formula & symmetry & case & experiment & functional & remark & result \\
\hline
TiSiC2 & P3m1 & +2% biaxial strain in the (0001) plane, other dimensions held & - & PW91 & - & computed band gap 1.2 eV \\
beta-Zr2N2S & - & +1.5% uniaxial strain along [1-100] & - & PET-MAD-S 1.6 (machine-learned potential) & - & energy relative to the unstrained cell 1.459 meV/atom; uniaxial stress, positive in tension 2.228 GPa \\
In4GaAsSb4 & R-3m & - & - & PET-OMAD-S (machine-learned potential) & - & formation energy 0.0 eV per atom \\
rhombohedral ordered GaTe0.25Se0.5S0.25 & R3m & +2.4% biaxial strain in the (0001) plane & - & PBE+D3 & doubtful: the gap is so narrow that the bands may be inverted & hole mass (harmonic mean over directions) 0.184 m_e \\
monoclinic RhCuAl2 & C2/m & - & - & DFT-PBEsol & - & lattice constant a 8.219 Å; lattice constant b 2.853 Å; lattice constant c 4.710 Å; density 6.785 g/cm³; mean distance to the nearest neighbour 2.558 Å; β of the conventional cell 102.3 ° \\
rhombohedral ordered In0.5Ga0.5P0.5As0.5 & R3m & - & - & DFT-r2SCAN & - & computed smallest direct gap 0.745 eV \\
2H-WS2 & - & - & smallest direct gap 2.0 eV (300 K, A exciton transition energy, exciton binding not added) & HSE06@PBE & - & computed smallest direct gap 2.264 eV \\
tetragonal TeSe3 & P4/mmm & -0.8% uniaxial strain along [001] & - & DFT (LDA) & without LO-TO splitting & highest zone-center phonon frequency 172 cm⁻¹ \\
ScInAl2N4 & P3m1 & - & - & DFT-PBEsol & - & static dielectric constant 11 \\
monoclinic LiCu3Al4O8 & C2 & -1.5% biaxial strain in the (010) plane, other dimensions held & - & SevenNet-l3i5 (machine-learned potential) & - & energy relative to the unstrained cell 4.621 meV/atom; mean in-plane stress, positive in tension -4.333 GPa \\
orthorhombic Au2PbPSb & Amm2 & - & - & DFT-PBE & - & density of states within about 0.2 eV of the Fermi level 0.348 states/eV per atom \\
monoclinic TiVO4 & P2_1/c & -1.6% uniaxial strain along [100] & - & DFT-PBE & - & net magnetic moment 0.2 μB per atom \\
rhombohedral ordered AlP0.5As0.5 & R3m & - & - & DFT-HSE06 & - & computed band gap 2.1 eV \\
β-In2Se3 & R-3m & - & - & PBE+D3 & doubtful & density of states within about 0.2 eV of the Fermi level 0.089 states/eV per atom \\
orthorhombic ordered In0.75Ga0.25Te0.875S0.125 & Amm2 & +1% uniaxial strain along [100] & - & DFT-r2SCAN & - & longest distance from S to its first shell of neighbours 2.500 Å; mean transverse strain -0.261 % \\
monoclinic ordered Mg0.4Zn0.6O & Cm & - & - & DFT (LDA) & - & volume 11 Å³ per atom \\
monoclinic FeCl2 & C2/m & - & FeCl2 (hexagonal, R-3m): ordered moment 4.4 μB (for Fe, neutron diffraction) & rVV10 & not the ground state & density of states within about 0.4 eV of the Fermi level 0.838 states/eV per atom; highest zone-centre vibration of the computed cell 266.2 cm⁻¹; largest spin moment on one atom 3.421 μB \\
SnSi4Ge5 & I-4 & - & - & GFN1-xTB (tight binding) & - & elastic constant C13 58.74 GPa; elastic constant C33 112.7 GPa; elastic constant C44 44.78 GPa; Poisson's ratio (Hill average) 0.294; Vickers hardness (empirical estimate) 5.497 GPa; longitudinal speed of sound in a polycrystal 5.495 km/s \\
trigonal Pb4HgSnS6 & P-3m1 & - & - & PET-OMat-S (machine-learned potential) & - & formation energy -0.4 eV per atom \\
CdZn2S2Se & P3m1 & on the lattice of MgZn2S2Se & - & mBJ & - & hole mass (harmonic mean over directions) 0.476 m_e \\
trigonal Ga2AlBN2As2 & P3m1 & - & - & WC & - & density of states within about 0.2 eV of the Fermi level 0.100 states/eV per atom \\
cubic GeTe & - & - & GeTe (rhombohedral, R3m): bulk modulus 38.7 GPa (ceramic, 300 K, derived from ultrasonic sound velocities) & DFT-PBE & - & bulk modulus 50 GPa \\
EuZrGeO5 & P-1 & - & - & PBE+U & - & volume 15 Å³ per atom \\
tetragonal BaFe2P2 & I4/mmm & - & a = 3.844 Å (single crystal, single-crystal X-ray diffraction) & DFT-PBEsol & - & lattice constant a 3.788 Å; lattice constant c 12.13 Å; density 5.931 g/cm³; mean distance to the nearest neighbour 2.412 Å; shortest distance from Ba to its first shell of neighbours 3.305 Å; longest distance from Ba to its first shell of neighbours 4.131 Å \\
tetragonal Ba2SnTiO6 & P4/mmm & -0.5% uniaxial strain along [100] & - & PET-OMat-S (machine-learned potential) & - & volume 14 Å³ per atom \\
Ca2Ir2O5 & P4/mmm & - & - & DFT-PBEsol & - & density 7.775 g/cm³; mean distance to the nearest neighbour 2.112 Å; lattice constant a 5.523 Å; lattice constant c 3.813 Å; mean distance from the Ca site to its 10 nearest neighbours 2.736 Å \\
simple cubic Sn & - & - & - & DFT-r2SCAN & - & density of states within about 0.4 eV of the Fermi level 0.533 states/eV per atom; highest zone-centre vibration of the computed cell 112.4 cm⁻¹ \\
trigonal ordered In0.5Ga0.5N & P3m1 & -1% biaxial strain in the (0001) plane & - & PET-OMat-S (machine-learned potential) & - & energy relative to the unstrained cell 2.542 meV/atom; mean in-plane stress, positive in tension -2.979 GPa \\
HfW2VO8 & P2/m & - & - & MACE-MPA-0 (machine-learned potential) & - & bulk modulus 172 GPa \\
trigonal ordered GaTe0.5Se0.25S0.25 & P3m1 & -2.4% biaxial strain in the (0001) plane & - & PBE+D3(BJ) & without LO-TO splitting & highest zone-center phonon frequency 308 cm⁻¹ \\
InGa3P4 & P3m1 & - & - & PBE0@PBE & - & computed band gap 2.1 eV \\
hexagonal W2AlC & P6_3/mmc & - & - & MACE-MPA-0 (machine-learned potential) & - & volume 13 Å³ per atom \\